DFT results

According to r2SCAN, a Sb atom occupying an Au lattice site in Nb₃Au₂ [I4/mmm] (1 in 10) has a unit cell dimension a of 3.415 Å, a unit-cell edge length c of 15.36 Å, an average nearest-neighbor distance at the 14-coordinate dopant site of 3.094 Å and an atomic volume change ΔΩ/Ω_0 of 1.252 %.
According to HSE06, TlCl [Fm-3m] has a unit cell dimension a of 6.513 Å, a density ρ of 5.767 g/cm^3, an average nearest-neighbor distance of 3.256 Å and a minimum atomic pair distance r_min of 3.256 Å. Measurements on it find a density of 6.37 g/cm³ (NaCl structure). Measurements on TlCl (Fm-3m) find a = 6.3 Å (film).
At the HSE06 level, Sr₅Sb₄O₁₅ [P-3m1] shows a ΔE_f of -2.1 eV atom⁻¹.
According to mBEEF, the (10-11) surface of Sr₄Te₃ [R-3m] (11.9 Å film) has a work function of 3.1 eV.
At the HSE06 level, a neutral Cu-on-Ga antisite in ZrCuGa [Imm2] (24-atom cell) shows an average DOS within approximately ±0.4 eV of the Fermi level of 0.561 states/eV per atom.
At the HSE06 level, the (010) surface of InGaB₂As₄ [P1] (7.4 Å film) shows a theoretical band-gap energy of 1.1 eV.
According to HSE12, LaYMg6 [P4/mmm] has a theoretical band-gap energy of 0.0 eV.
According to r²SCAN+rVV10, NiTa₂F₁₂ [P-1] has a unit cell dimension a of 4.928 Å, a unit cell dimension b of 5.335 Å, a unit-cell edge length c of 8.636 Å, a density ρ of 5.570 g/cm^3, an average nearest-neighbor distance of 1.908 Å and a mean interlayer distance of 8.242 Å.
At the PBEsol level, a Nb atom occupying a vanadium lattice site in V₂NAs [P6₃/mmc] (1 in 16) shows a ΔE_sub of 0.2 eV.
At the r²SCAN+SOC level, the (101) surface of Nb₂Si [I4/mcm] (9.8 Å film) (remark: doubtful: it includes the strain energy of another functional's geometry) shows a surface formation energy of 2.5 J m-2.
At the GAM level, V substituting for Ta in TaNi3 [P63/mmc] (1 in 6) shows an average DOS within approximately ±0.4 eV of the Fermi level of 0.723 states/eV per atom.
According to PBEsol, a Mo atom occupying a Co lattice site in Hg2CuTi-type Mn₂CoGe (1 in 8) (remark: doubtful) has a unit cell dimension a of 5.682 Å, an average nearest-neighbor distance at the 8-coordinate dopant site of 2.518 Å and an atomic volume change ΔΩ/Ω_0 of 1.827 %.